Calculated properties

Task: estimate the r²SCAN result for trigonal VWC2 [P3m1, No. 156].
Answer: cell volume per atom 9.7 Å³/atom

Task: estimate the GGA-PBE result for rhombohedral lithium metaarsenate [R3c, No. 161] (no spin).
Answer: cell volume per atom 8.9 Å³/atom
Experimentally, LiAsO3 (R-3) has a volume of 9.48 Å³/atom (diffraction).

Task: estimate the GGA-PBE result for orthorhombic cesium hexafluoroniobate(V) [Cmcm, No. 63].
Answer: formation enthalpy -3.18 eV atom⁻¹

Task: estimate the r²SCAN result for orthorhombic BaNi6Sb2 [Cmcm, No. 63].
Answer: cell volume per atom 17.1 Å³/atom

Task: estimate the r²SCAN result for cubic Mn2Ga2O7 [Fd-3m, No. 227].
Answer: cell volume per atom 9.4 Å³/atom

Q: What does r²SCAN give for monoclinic cupric perrhenate [C2/m, No. 12]?
A: The computed smallest direct gap is 1.24 eV.

Q: What does r²SCAN give for rhombohedral Ba2GdBiO6 [R-3, No. 148]?
A: The cell volume per atom is 16.2 Å³/atom.

Q: What does r²SCAN give for spinel cadmium aluminum sulfide?
A: The total magnetic moment per atom is 0.00 Bohr magnetons per atom.

Task: estimate the r²SCAN result for Ti2ReB2 [P4/mbm].
Answer: shear modulus of elasticity 203 GPa and Young's modulus E 485 GPa

Task: estimate the DD-r2SCANH with spin-orbit coupling result for KSrVO4 [Pnma].
Answer: computed band gap 7.21 eV

Task: estimate the r2SCAN+rVV10 result for triclinic RaAgF6 [P-1, No. 2].
Answer: formation enthalpy -2.28 eV atom⁻¹

Task: estimate the r2SCAN+rVV10 result for cubic K2LiRhCl6 [Fm-3m, No. 225].
Answer: total magnetic moment per atom 0.00 Bohr magnetons per atom

Task: estimate the r2SCAN+D4 result for Cl2·2H2O [C2].
Answer: mass density 1.59 g/cm3 and energy relative to the most stable decomposition products 28 meV/atom

Task: estimate the HSE result for claudetite (arsenious oxide).
Answer: computed smallest direct gap 5.27 eV
In experiments on it, the band gap is 4.0 eV (monoclinic).

Task: estimate the r²SCAN result for rhombohedral NaRa2OsO6 [R-3m, No. 166].
Answer: mass density 8.36 g/cm3, energy relative to the most stable decomposition products 50 meV/atom, atomization energy per atom 5.03 eV atom⁻¹ and density of states at the Fermi level 0.22 per eV per atom

Task: estimate the r²SCAN result for orthorhombic Ni2As [Cmc2_1, No. 36].
Answer: formation enthalpy -0.24 eV atom⁻¹